DFT results

Compound  Space group  Case  observed  Method  Remark  Result
tetragonal Na2CaNI  P4/mmm  +3% axial strain along [100] at fixed cross-section  -  PBE  -  total energy per atom referenced to zero strain 2.959 meV atom⁻¹; σ (uniaxial, tension positive) 1.297 GPa
rhombohedral BiSbSe3  R3m  R3m ordered phase, 50% dissimilar pairs  -  SevenNet-0+D3(BJ) (machine-learned potential)  -  ΔE relative to the R3m ordered structure (33% unlike pairs) -4.223 meV atom⁻¹
TiSiO4  Cmmm  +4.5% uniaxial strain along [001]  -  SevenNet-l3i5 (machine-learned potential)  -  total energy per atom referenced to zero strain 20.38 meV atom⁻¹; σ (uniaxial, tension positive) 15.22 GPa
tetragonal calcium lead antimonide CaPb2Sb2  I4/mmm  P = 4 GPa  -  PBE+D3  -  volume 30.1 Å³ per atom
SnGe3S4  Pm  -  -  PBE  doubtful  CBM effective mass 0.25 m_e
rhombohedral lead manganese oxide PbMnO2  R-3m  -  -  PBE  -  heat of formation -1.14 eV atom⁻¹
orthorhombic CoFe intermetallic  Cmmm  P = 2 GPa  CoFe (phase not stated) at ambient pressure: density = 8.3 g/cm³ (Permendur, nominal 50% Co)  PBEsol  -  lattice parameter a 2.769 Å; b-axis length 3.967 Å; unit-cell parameter c 3.928 Å; ρ_calc 8.836 g/cm³; average nearest-neighbor distance 2.403 Å; smallest first-neighbour distance of iron 2.403 Å
tetragonal iron manganese arsenide FeMnAs  P42/nmc  lattice fixed to that of LiMnAs  -  PBEsol  -  magnetic moment per atom 0.93 μB per atom
trigonal In2CS  P3m1  -1% (0001) biaxial strain  -  MACE-MPA-0 (machine-learned potential)  -  volume 20.7 Å³ per atom
wurtzite GaSb  -  -  -  LDA  -  volume 28.1 Å³ per atom
WSSe  -  two-dimensional structure, +1% uniaxial strain along the shortest lattice vector  -  WC  doubtful  hole effective mass (harmonic mean over directions) 0.408 m_e
tetragonal lead tin titanium oxide Pb2SnTiO6  P4mm  -4.5% biaxial strain parallel to (001), zero out-of-plane strain  -  HSEsol  -  calculated energy band gap 3.39 eV
tetragonal Cs2Sn2Cl3I3  P-4m2  -  -  PBEsol  -  hole effective mass (harmonic mean over directions) 0.090 m_e
cubic Y4Sb2S3  P-43m  -  -  r2SCAN  -  ρ_calc 3.770 g/cm³; average nearest-neighbor distance 2.821 Å; lattice parameter a 6.741 Å; ⟨d_NN⟩ (S site, 4-fold coordination) 2.864 Å
monoclinic InBiOF5  C2/m  -  -  SevenNet-0 (machine-learned potential)  -  heat of formation -2.01 eV atom⁻¹
rhombohedral Pb2HgB2O6  R-3m  -  -  r2SCAN  -  heat of formation -1.66 eV atom⁻¹
Zr2Fe3Si  P63/mmc  -  -  PBE  -  magnetic moment per atom 0.65 μB per atom
tetragonal TaNi2 intermetallic  I4/mmm  P = 15 GPa  TaNi2 (I4/mmm) at ambient pressure: volume = 13.23 Å³/atom (diffraction)  PBE  -  volume 12.4 Å³ per atom
monoclinic Sn2STe  Pm  -1.5% (010) biaxial strain  -  PET-OMAD-S (machine-learned potential)  -  volume 28.5 Å³ per atom
tetragonal PtCu intermetallic  P4mm  -  -  MEAM (force field)  -  volume 13.5 Å³ per atom
tungsten molybdenum telluride WMoTe4  -  two-dimensional structure, ε_biax = +1.6% in plane  -  PBEsol  -  E_vac − E_CBM 3.86 eV
orthorhombic indium gallium antimonide In2GaSb3  Imm2  +3.6% axial strain along [100] at fixed cross-section  -  PET-OMat-S (machine-learned potential)  without LO-TO splitting  highest Γ-point phonon frequency 184 cm-1
HfNiSi2  Pmma  -  -  r2SCAN  -  volume 14.9 Å³ per atom
rock-salt AgCl  Fm-3m  +2.4% biaxial strain in the (111) plane, other dimensions held  -  PBEsol  doubtful  hole effective mass (harmonic mean over directions) 0.664 m_e
LuTaO4  P21  -  -  LDA (VWN)  doubtful  hole effective mass (harmonic mean over directions) 2.080 m_e
Ru5Ni  P-6m2  on the lattice of Ru5Pt  -  PBE  -  DOS near E_F (about ±0.2 eV) 1.045 states/eV per atom
rhombohedral lead zirconium selenide PbZrSe3  R3m  -  -  LDA  -  DOS near E_F (about ±0.2 eV) 0.203 states/eV per atom
trigonal titanium chromium molybdenum nitride TiCrMo2N4  P3m1  P = 2.5 GPa  -  PET-OMat-S (machine-learned potential)  -  volume 9.5 Å³ per atom
ZnGe2O3  -  two-dimensional structure  -  HSE06  -  calculated minimum direct energy gap 3.124 eV
cubic iridium nickel silicide IrNiSi  F-43m  -  -  WC  doubtful: it includes the strain energy of another functional's geometry  heat of formation 0.01 eV atom⁻¹
trirutile ZnTa2O6  -  -  -  PBE  -  lattice parameter a 4.800 Å; unit-cell parameter c 9.258 Å; ρ_calc 8.145 g/cm³; average nearest-neighbor distance 2.009 Å; smallest first-neighbour distance of oxygen 1.990 Å; d_max from O to its first coordination shell 2.160 Å
Ge9Si  R3m  -1% biaxial strain in the (0001) plane  -  GFN1-xTB (tight binding)  -  total energy per atom referenced to zero strain 2.159 meV atom⁻¹; avg. in-plane stress (+ = tension) -1.456 GPa